Task: estimate the PBEsol result for CaSrNF (R3m, no. 160).
Answer: cell volume per atom 16.8 Å^3/atom

Q: What does PBE give for Pb2SnTiO6 (P4mm, no. 99) (remark: doubtful: it includes the strain energy of another functional's geometry)?
A: The formation enthalpy is -1.80 eV per atom.

Q: What does PBEsol give for Cd2VO4 (I4/mmm, no. 139) (remark: doubtful)?
A: The formation enthalpy is -1.54 eV per atom.

Task: estimate the AM05 result for TiNbGe2Si2 (F222, no. 22).
Answer: electronic DOS in a window of about ±0.2 eV centered on the Fermi energy 0.276 states/eV per atom

Task: estimate the PBE result for Ruddlesden–Popper Sr3Ti2O7 (+1% (001) biaxial strain).
Answer: cell volume per atom 13.4 Å^3/atom
Experimentally, unstrained Sr3Ti2O7 (I4/mmm) has a volume of 12.92 Å³/atom (diffraction).

Q: What does PBEsol give for L12 Fe3Pd (Pm-3m, no. 221) (moments aligned ferromagnetically)?
A: The formation enthalpy is 0.09 eV per atom.

Task: estimate the LDA result for ZrSiC2 (R3m, no. 160).
Answer: electron band mass 0.49 mₑ

Task: estimate the vdW-DF result for BiTi2SbO6 (Cm).
Answer: net magnetization 0.14 Bohr magnetons per atom

Q: What does MACE-MPA-0 (machine-learned potential) give for RbCaInP2 (P-4m2) (remark: without LO-TO splitting)?
A: The highest-frequency Γ mode without LO–TO splitting is 271 cm-1.

Task: estimate the PET-OMAD-S (machine-learned potential) result for Cs2ClBr (P4/mmm) (+3.6% biaxial strain in the (001) plane, other dimensions held) (remark: without LO-TO splitting).
Answer: highest-frequency Γ mode without LO–TO splitting 107 cm-1

Q: What does PET-OMat-S (machine-learned potential) give for Hf2VMoN4 (P4mm, no. 99) (remark: not the ground state)?
A: The lowest optical-branch frequency at the BZ center (negative for an imaginary mode) is -107.3 cm-1.

Q: What does PBEsol give for K2GaBO4 (F-43m, no. 216) (remark: doubtful)?
A: The orientationally averaged effective hole mass (harmonic average) is 2.172 mₑ.

Q: What does HSE06 give for In3GaN4 (P3m1, no. 156) (biaxially strained by +1.5% in the (0001) plane, cell otherwise fixed)?
A: The computed smallest direct gap is 0.920 eV.

Q: What does LDA give for HfN (P63/mmc, no. 194) (remark: doubtful: it includes the strain energy of another functional's geometry)?
A: The formation enthalpy is -2.19 eV per atom.
Measurements on HfN (Fm-3m) find a formation enthalpy of -371 kJ/mol, or -1.92 eV/atom.

Task: estimate the optB88-vdW result for Sn4Se3S (Pm-3m, no. 221).
Answer: bulk modulus K 52 GPa

Task: estimate the vdW-DF-C09 result for Al5P3As2 (R3m, no. 160).
Answer: cell volume per atom 21.8 Å^3/atom

Task: estimate the PBEsol result for Cr2VAs2I2 (C2/m, no. 12) (uniaxial strain ε = +2.4% along [001]).
Answer: net magnetization 1.27 Bohr magnetons per atom

Task: estimate the PBE+D3(BJ) result for CdCaH2F2 (Cmmm) (remark: doubtful).
Answer: orientationally averaged effective hole mass (harmonic average) 2.027 mₑ

Task: estimate the PBE result for Mn2Fe2CoNi3 (P4mm, no. 99) (under 20 GPa pressure) (remark: doubtful).
Answer: spin polarization near E_F -2.81 %

Task: estimate the MACE-MPA-0 (machine-learned potential) result for WC-type NbN.
Answer: G_H 177.5 GPa, polycrystalline Young's modulus (Hill) 465.0 GPa, c11 658.6 GPa, c12 277.7 GPa, c13 252.7 GPa and c33 798.4 GPa
In the lab, NbN (hexagonal epsilon-NbN, P63/mmc) shows a shear modulus of 200.5 GPa (ceramic, 300 K, ultrasonic interferometry). In the lab, NbN (hexagonal) shows a Young's modulus of 480 GPa.

Q: What does PBE give for Hf3W3Ga2 (R32, no. 155) (+1.5% (0001) biaxial strain)?
A: The electronic DOS in a window of about ±0.2 eV centered on the Fermi energy is 0.998 states/eV per atom, the strain energy E_s is 5.182 meV per atom and the average in-plane normal stress (+ tensile, − compressive) is 3.161 GPa.

Task: estimate the PET-OMat-S (machine-learned potential) result for Ru2NiCo (R-3m, no. 166).
Answer: cell volume per atom 12.4 Å^3/atom

Task: estimate the r²SCAN result for TaNb2P3 (P2/m, no. 10).
Answer: electronic DOS in a window of about ±0.4 eV centered on the Fermi energy 0.625 states/eV per atom

Task: estimate the PBEsol result for BaSnO2 (P4mm, no. 99).
Answer: lattice parameter along the a axis 4.240 Å, c 3.985 Å, ρ 6.677 g cm⁻³ and nearest-neighbor distance averaged over all atoms 2.316 Å